DFT results

FeCoNi2 [Pmm2, No. 25]; EAM (force field); G_Hill 63.44 GPa; isotropic Young's modulus in the Voigt–Reuss–Hill (VRH) scheme 168.0 GPa; Poisson's ratio νH in the Hill approximation 0.324; polycrystalline P-wave velocity 5.314 km/s; S-wave velocity of the polycrystalline material 2.710 km/s; elastic-constant Debye temperature TD 404.6 K
Sc2Al2B3N7 [Imm2]; r2SCAN+rVV10; calculated VBM–CBM gap 1.69 eV
Pb2GeHgTe4 [Cmmm, No. 65]; PBEsol; cell volume per atom 30.1 A^3/atom
CaSbO3 [C2/m, No. 12]; DSH; calculated Eg (direct) 3.479 eV
phosphorus trifluoride [P6_3, No. 173], under 4 GPa pressure; LDA; electron effective mass 1.64 mₑ
C4H10O [P1, No. 1], under 1.5 GPa pressure; rVV10 (remark: doubtful); unit-cell edge length b 5.273 angstrom; relative volume variation -8.384 %; vs measured: C4H10O (P1): a = 5.101, b = 5.531, c = 9.032 Å (110 K, powder X-ray diffraction, on the paper's own axes)
LiZn5Ga4 [R-3m, No. 166]; r2SCAN; formation energy 0.06 eV atom⁻¹
Nb7Si [I4/mmm, No. 139]; r2SCAN; a 4.641 angstrom; c 12.94 angstrom; mass density 8.089 g/cm³; mean NN distance 2.820 angstrom
BaLi4P2 [R-3m, No. 166]; r2SCAN+rVV10; electron effective mass 0.45 mₑ
C2H6Cd [P2_1/c, No. 14]; rVV10; electron effective mass 0.76 mₑ
ordered Mg0.4Hg0.4Zn0.2Te [R3m, No. 160]; PBEsol; N(E) within ~0.2 eV of EF 0.444 states/eV per atom
W2TiSiC4 [P3m1, No. 156]; PET-MAD-S 1.6 (machine-learned potential) (remark: without LO-TO splitting); highest Γ-point phonon frequency 767 cm^-1
Ga2Al2B3N7 [Imm2]; r2SCAN+rVV10; mh* (harmonic average over directions) 0.821 mₑ
A15 Ti3Ir, +0.75% axial strain in the [110] direction; r2SCAN-L; ΔE vs. the undeformed cell -1.788 meV atom⁻¹; applied uniaxial stress (σ > 0 for tension) -0.454 GPa
bromellite (beryllium oxide), -3.6% strain along [1-100], no Poisson relaxation; HSE06+BSE; binding energy of the lowest Q = 0 exciton 0.663 eV; lowest dipole-allowed exciton energy 9.223 eV; refractive index at 589 nm including excitonic effects 1.788; vs measured: unstrained BeO (hexagonal, P63mc): refractive index 1.72 (at 589 nm); unstrained BeO (wurtzite, P63mc): exciton binding energy 175 meV
EuCuSCl [P4/nmm, No. 129]; SevenNet-l3i5 (machine-learned potential); cell volume per atom 20.5 A^3/atom
Cr3Ge [Fm-3m, No. 225]; r2SCAN (remark: doubtful); N(E) within ~0.2 eV of EF 0.650 states/eV per atom; avg. Fermi velocity vF 2.362 10⁵ m/s; spin polarisation near the Fermi level -89.93 %; maximum site-projected spin moment 3.015 Bohr magnetons
W2Ru [I4/mmm, No. 139]; SCAN+rVV10; N(E) within ~0.2 eV of EF 0.990 states/eV per atom; avg. Fermi velocity vF 4.550 10⁵ m/s
Tb2O3 [P-3m1], +2% biaxial strain in the (0001) plane; PBEsol+SOC; calculated VBM–CBM gap 0.00 eV; vs measured: unstrained Tb2O3 (Ia-3): band gap 3.7 eV
SrRuCoO6 [P-31m, No. 162]; MACE-MPA-0 (machine-learned potential); highest Γ-point phonon frequency of the simulation cell 559.9 cm^-1; energy relative to the ordered P312 structure 68.11 meV atom⁻¹
ZrMn6Ge6 [P6/mmm, No. 191], 120° magnetic order; r2SCAN (remark: doubtful); energy difference ΔE with respect to the FM-initialised solution 80.98 meV per Mn atom
CrGa [Fd-3m], on the lattice of CrAl; r2SCAN+SOC; net magnetic moment μ 0.00 μ_B/atom
W2Ru5Ni [Amm2, No. 38], (001) biaxial strain, ε = +2%; PET-MAD-S 1.6 (machine-learned potential); ΔE vs. the undeformed cell 15.43 meV atom⁻¹; mean in-plane normal stress in the tension-positive convention 8.866 GPa
RbFe2F5 [Imma, No. 74]; PBE+U; a 6.447 angstrom; unit-cell edge length b 7.549 angstrom; c 10.99 angstrom